{"formula": "Cl4 Cs2 F2 W1", "sg": "I4/mmm, No. 139", "xc": "r²SCAN+rVV10", "formation enthalpy [eV/atom]": -2.11}
{"formula": "Fe1 Mo1 O7 V1", "sg": "R-3, No. 148", "xc": "r²SCAN+U", "highest magnetic moment on any atom [Bohr magnetons]": 3.93, "μ_0M [T]": 0.00, "energy gain of the FM state over the most stable alternative spin configuration [meV per magnetic atom]": -7, "experiment": "Fe1 Mo1 O7 V1 (P-1): ordered moment 4 μB (for Fe, at 4 K, by neutron diffraction)"}
{"formula": "SmTl", "sg": "Cmcm", "xc": "DFT-PBE", "density [g/cc]": 10.06, "energy relative to competing phases [meV atom⁻¹]": 98, "density of states at the Fermi energy [per eV per atom]": 1.05}
{"formula": "scheelite-type YCrO4", "xc": "PBE+U", "remark": "the magnetic order is undecided", "highest magnetic moment on any atom [Bohr magnetons]": 0.82, "μ_0M [T]": 0.16, "energy gain of the FM state over the most stable alternative spin configuration [meV per magnetic atom]": 0.0}
{"formula": "ZrTiS4", "sg": "P2/m", "xc": "HSE06+D3", "atomic volume [Å³/atom]": 19.6}
{"formula": "F6 Pb1 Zn1", "sg": "R-3, No. 148", "xc": "DFT-PBE", "formation enthalpy [eV/atom]": -2.05}
{"formula": "Mn1 Se2", "sg": "Pnnm, No. 58", "xc": "DFT-HSE06", "calculated E_g (direct) [eV]": 0.76}
{"formula": "Cr1 F6 K1 Pd1", "sg": "R3, No. 146", "xc": "r²SCAN+U", "highest magnetic moment on any atom [Bohr magnetons]": 2.45, "μ_0M [T]": 0.00}
{"formula": "As1 Ba1 Cs3 I2", "sg": "P-6m2, No. 187", "xc": "DFT-r2SCAN", "magnetic moment per atom [μ_B/atom]": 0.00}
{"formula": "F1 Fe1 O1", "sg": "Pmmn, No. 59", "xc": "r²SCAN+rVV10", "magnetic moment per atom [μ_B/atom]": 0.00}
{"formula": "F3 Fe1 Na4 O2", "sg": "P2_1/m, No. 11", "xc": "r²SCAN+U", "density [g/cc]": 3.44, "energy relative to competing phases [meV atom⁻¹]": 43}
{"formula": "PbBiFeTiO6", "sg": "Imm2", "xc": "r²SCAN+U", "magnetic moment per atom [μ_B/atom]": 0.00}